Computed values

| Formula | Symmetry | System | Theory | Remark | Result | experiment |
|---|---|---|---|---|---|---|
| cubic potassium cobalt fluoride | - | after r2SCAN+U structural relaxation | HSE06 | on the structure from r²SCAN+U, of the electrons alone, at long wavelengths | refractive index 1.50; birefringence δ 0.000 | refractive index = 1.468 (powder, at 589 nm, grain immersion) |
| LaCu2 | P6/mmm, No. 191 | - | revPBE+D3 | - | formation energy from the elements -0.06 eV/atom | - |
| chromium(III) oxychloride (CrOCl) | Pmmn, No. 59 | - | SCAN | - | formation energy from the elements -2.09 eV/atom | formation enthalpy = -139 kcal/mol |
| L12 Mn3Ir | Pm-3m, No. 221 | - | vdW-DF2 | - | formation energy from the elements -0.21 eV/atom | - |
| xenotime thulium phosphate | - | - | HSE06 | - | single-crystal elastic constant C33 399 GPa; single-crystal elastic constant C44 84.4 GPa; single-crystal elastic constant C66 23.3 GPa | C44 = 67 GPa (zircon, earlier measurement), C66 = 16 GPa (zircon, earlier measurement) |
| gadolinium aluminate perovskite | Pnma, No. 62 | - | r²SCAN+rVV10 | - | formation energy from the elements -3.66 eV/atom | formation enthalpy = -1785 kJ/mol (perovskite, 298 K) |
| Ag8SnSe6 | Pmn21, No. 31 | - | RPBE | it relaxed far from the starting structure | calculated Eg^dir 0.13 eV | band gap = 0.8 eV (powder, optical absorption) |
| rock-salt palladium hydride | - | - | HSEsol | - | orientation-averaged shear modulus G 49.9 GPa; aggregate Young's modulus 139 GPa; polycrystalline Poisson's ratio ν 0.389; single-crystal elastic constant C11 246 GPa; single-crystal elastic constant C12 190 GPa; single-crystal elastic constant C13 190 GPa | - |
| Er-211 (Er211) | - | - | B3LYP | - | V/N 13.8 A^3/atom | volume = 13.40 Å³/atom (diffraction) |
| CeB6 | Pm-3m | - | revPBE+D3 | - | local spin moment on Ce 0.66 μ_B | ordered moment = 0.7 μB (CaB6 type, for Ce, 1.3 K) |
| CdCl2-type ferrous chloride | - | - | MS2 | in its own antiferromagnetic order | net spin moment 0.00 μB per atom | saturation moment per atom = 1.467 μB (single crystal, in a saturating field, 4.2 K, saturation magnetisation above the metamagnetic transition) |
| Ba4Ru3O10 | Cmce, No. 64 | - | vdW-DF3-opt2 | - | orientation-averaged shear modulus G 46.6 GPa; aggregate Young's modulus 122 GPa; polycrystalline Poisson's ratio ν 0.314; single-crystal elastic constant C11 181 GPa; single-crystal elastic constant C12 76.5 GPa; single-crystal elastic constant C13 71.9 GPa | - |